{"compound": "orthorhombic Ca1 Fe3 O5", "space_group": "#63", "method": "r²SCAN", "largest atomic moment [μB]": 3.61, "magnetisation [T]": 0.00, "size of the spin polarisation at Fermi level [%]": 0.0, "lead of parallel spins over the best other order [meV per magnetic atom]": -114, "experiment": "ordered moment = 4.124 μB (for Fe, 5 K, neutron powder diffraction)"}